DFT results

MgO in P42/mnm | PBE | calculated minimum direct band gap: 3.404 eV [measured: MgO (magnesia, Fm-3m): band gap 7.8 eV]
orthorhombic GeS in Pnma | rev-vdW-DF2 | ρ_calc: 4.158 g/cm^3 | average nearest-neighbor distance ⟨dNN⟩: 2.458 Å | unit-cell edge length a: 10.60 Å | b-axis lattice constant: 3.685 Å | unit cell dimension c: 4.281 Å | average S-site bond length (3 nearest neighbors): 2.464 Å [measured: density 4.24 g/cm³ (orthorhombic), a = 10.47, b = 3.641, c = 4.297 Å (diffraction, on the paper's own axes)]
KAlO2 in Fd-3m | PBE | calculated minimum direct band gap: 2.933 eV
SnF2Br2 in Cmmm, (010) in-plane biaxial strain of -1.2% | r2SCAN+D3(BJ) | volume: 27.0 Å3/atom
Sb2AlP2As in P3m1 | r2SCAN+D4 | volume: 28.9 Å3/atom
BiRuFe2O6 in R3, under 5 GPa pressure | PW91 (remark: not the ground state) | calculated band gap: 0.00 eV
Lu2Ni3Ge5 in Ibam | PBE | magnetic moment: 0.00 μ_B/atom
Mn2HfTiO6 in R3 | MACE-MPA-0 (machine-learned potential) | volume: 12.0 Å3/atom
InAlPAs in Pm, [010] axis strained uniaxially by +3% | PET-OMAD-S+D3(BJ) (machine-learned potential) | strain energy: 5.292 meV atom⁻¹ | applied uniaxial stress (σ > 0 for tension): 2.434 GPa
WMo3S6Se2 in Cm | PBE+D3(BJ) | E_form: -0.91 eV per atom
Ga2S3 in P61, under 2 GPa pressure | LDA | unit-cell edge length a: 6.269 Å | unit cell dimension c: 17.16 Å | ρ_calc: 4.020 g/cm^3 | average nearest-neighbor distance ⟨dNN⟩: 2.240 Å | avg. 1NN shell distance (Ga site): 2.328 Å [measured: Ga2S3 (P61) at ambient pressure: a = 6.385, c = 18.04 Å (diffraction structure determination); Ga2S3 (monoclinic, Cc) at ambient pressure: density 3.7 g/cm³ (298 K)]
Pb3ZrTi2O9 in P4/mmm | PBEsol | volume: 12.8 Å3/atom